DFT results

VMoS2Se2 (space group P3m1) by PBE+D3(BJ) → cell length a 3.219 Å, lattice constant c 12.11 Å
Ti2ZrSe6, ultrathin sheet by PBEsol (remark: doubtful) → density of states within about 0.4 eV of the Fermi energy 0.229 states/eV per atom
ZrHf3O8 (space group Amm2), point defect Y(Hf) (site 1 of 2), 1 in 6 by PBEsol → cell spin magnetic moment 1 Bohr magnetons, highest spin magnetic moment among all atomic sites 0.340 Bohr magnetons
Al5PAs4 (space group R3m), neutral point defect V(Al) (site 5 of 5), 30-atom cell by PBEsol (remark: doubtful: the moment doesn't fit the electron count, so bands are partly filled on this k-mesh) → cell spin magnetic moment 0.688 Bohr magnetons, highest spin magnetic moment among all atomic sites 0.190 Bohr magnetons
BeGePAs (space group R3m) by MACE-MPA-0 (machine-learned potential) → elastic stiffness c44 38.11 GPa, ν_H 0.299, polycrystalline longitudinal elastic wave velocity v_l 5.792 km s⁻¹, transverse sound velocity v_t of the polycrystalline aggregate 3.104 km s⁻¹, elastic-constant Debye temperature T_D 387.4 K
β1-ZnNi, neutral point defect Zn(Ni), 32-atom cell by PBE → density of states within about 0.4 eV of the Fermi energy 0.403 states/eV per atom
SnHfGe2O8 (space group I-4), neutral point defect H(i), 24-atom cell, from the pure elements by PBEsol (remark: doubtful: it includes the strain energy of another functional's geometry) → ΔE_f 1.1 eV
copper (Cu) (space group Fm-3m), (111) facet, 16.8 Å film by PBE → electron work function 4.7 eV; vs lab value: work function 4.85 eV ((111) face)
CoTi, (110) film, about 8 Å thick, with Zr for the outermost Ti by PBEsol → ⟨d_NN⟩ 2.466 Å, vertical distance between the top and bottom atoms 6.772 Å, substituent–host NN distance in the slab 2.585 Å
Hg4SeS3 (space group P-43m), Bi substituting for S, 1 in 12 by PBEsol → cell length a 5.999 Å, mean dopant-site bond length (CN = 4) 2.780 Å, atomic volume change ΔΩ/Ω_0 2.349 %
Ga3InN4 (space group P63mc), neutral point defect V(In), 32-atom cell, from the pure elements by MACE-MPA-0 (machine-learned potential) → ΔE_f 5.2 eV
WO3 (space group Pm-3m), neutral F interstitial, 32-atom cell, W-rich by PBE → ΔE_f 1.1 eV
GaAlIn8P6As4 (space group P1) by PBE (remark: doubtful: the gap is so narrow that the bands may be inverted) → electron effective mass m* 0.02 m₀
Ga2In2Se3Te (space group P3m1), point defect Pb(In) (site 1 of 2), 1 in 8 by PET-OMat-S (machine-learned potential) (remark: doubtful: it includes the strain energy of another functional's geometry) → energy of substitution 1.1 eV
GaPt (space group P213), (001) facet, 7.5 Å film by r2SCAN → density of states within about 0.2 eV of the Fermi energy 0.335 states/eV per atom
CdBrI (space group P3m1), ultrathin sheet, 1 layer by HSE06@PBE → calculated E_g^dir 3.445 eV
AlInO3 (space group R32), point defect Cd(In), 1 in 8 by PBE → cell spin magnetic moment 0.999 Bohr magnetons, highest spin magnetic moment among all atomic sites 0.091 Bohr magnetons
Mo (space group Im-3m), W substituting for Mo, 1 in 32 by PBE → density of states within about 0.4 eV of the Fermi energy 0.652 states/eV per atom
Ta2NbV3N6 (space group P-6) by PBEsol → density of states within about 0.4 eV of the Fermi energy 0.241 states/eV per atom, mixing energy relative to TaVN2 and NbVN2 in the P-6 structure 0.265 meV/atom
metallic silver (Ag), (10-10) thin film, about 7 Å thick by PBEsol → cell length a 2.853 Å, cell length b 9.442 Å, ⟨d_NN⟩ 2.830 Å, vertical distance between the top and bottom atoms 6.315 Å
Cd3S2Se (space group I-4m2) by PBE → V/N 27 A^3/atom
Mo3WN4 (space group P-3m1), point defect P(N) (next to 6 Mo), 1 in 16 by PBEsol → cell length a 2.861 Å, lattice constant c 11.47 Å, mean dopant-site bond length (CN = 6) 2.297 Å, atomic volume change ΔΩ/Ω_0 2.930 %
AuCa3 (space group Pnma) by LDA (VWN) → calculated VBM–CBM gap 0.0 eV
WNbCN (space group Cm), (010) facet, 7.3 Å film by CHGNet 0.3.0 (machine-learned potential) → γ_surf 1.7 J m-2
AlGa2In2P5 (space group Cm), point defect Hf(In) (site 1 of 2), 1 in 6 by PBEsol (remark: doubtful) → cell spin magnetic moment 0.114 Bohr magnetons, highest spin magnetic moment among all atomic sites 0.041 Bohr magnetons
InSe (space group R3m), sheet, 3 layers by LDA → E_vac − E_VBM 5.6 eV
Si2N2O, (010) film, about 8 Å thick, with P for the outermost N by HSE06@PBE → calculated E_g^dir 2.416 eV
monoclinic GaInO3 by PBE → V/N 12 A^3/atom; vs lab value: GaInO3 (P63/mmc): volume 11.42 Å³/atom (diffraction)
Pt3NiCo4B4 (space group Amm2) by PBEsol → V/N 10 A^3/atom
AlB2P2As (space group P3m1) by PBE → formation energy -0.1 eV atom⁻¹
Mo2CaBaO8 (space group I-4) by LDA (remark: doubtful) → hole effective mass (harmonic mean over directions) 2.435 m₀
indium mononitride (InN) (space group F-43m), (110) facet, 14.3 Å film by PBE → γ_surf 1.3 J m-2